Simulation summary

Formula  Symmetry  System  Functional  Remark  Result  experiment
GaAlO3  R-3  -  DFT (LDA)  -  computed band gap 4.36 eV  GaAlO3 (alloy, R-3c): band gap = 6.45 eV (film, XPS energy-loss onset)
trigonal magnesium cerium cobalt phosphide MgCeCo₂P₂  P3̄m1, #164  -  DFT (r2SCAN)  -  energy of formation -0.75 eV/atom  -
TiSeTe  P-3m1  on the lattice of HfSeTe  HISS  -  computed band gap 0.00 eV  -
rhombohedral N₂S₆V  R3, #146  (0001)-plane biaxial strain: +2.25%, cell clamped out of plane  r2SCAN+D3(BJ)  -  computed band gap 0.00 eV  -
In5AlAs2Sb4  P3m1  -1% biaxial strain in the (0001) plane  r2SCAN+SOC  -  energy relative to the unstrained cell 2.043 meV/atom; mean in-plane stress, positive in tension -1.036 GPa  -
monoclinic tin selenide Sn₅Se₇  C2/m, #12  -  DFT-PBEsol  without LO-TO splitting  top optical phonon 188 cm-1  -
Y2Fe2CSi2  C2/m  -  r2SCAN+SOC  -  volume 15.3 Å³/atom  -
tetragonal Hf-Cd compound Hf₅Cd  P4/mmm, #123  +2% strain applied along the [100] axis  hybrid DFT (HSE06)  -  density of states within about 0.2 eV of the Fermi level 0.859 states/eV per atom; energy relative to the unstrained cell 4.110 meV/atom; uniaxial stress, positive in tension 2.527 GPa  -
rhombohedral BCd₂Cl₂O₃Rb  R32, #155  -  r2SCAN+D4  -  energy of formation -1.88 eV/atom  -
tetragonal Sc-Pd-Cu compound Sc₂PdCu  P4/mmm, #123  -  DFT-PBEsol  without LO-TO splitting  top optical phonon 274 cm-1  -
tetragonal calcium zinc oxide CaZnO₂  P4̄m2, #115  -  DFT-PBEsol  doubtful: the cell is unstable against strain in DFT  elastic constant C11 166.8 GPa; elastic constant C12 186.9 GPa; elastic constant C13 76.83 GPa; elastic constant C33 56.01 GPa; elastic constant C44 20.30 GPa  -
NaAgLiSb  P63mc  +0.5% biaxial strain in the (0001) plane  hybrid DFT (HSE06)  -  computed smallest direct gap 0.374 eV; energy relative to the unstrained cell 0.183 meV/atom; mean in-plane stress, positive in tension 0.430 GPa  -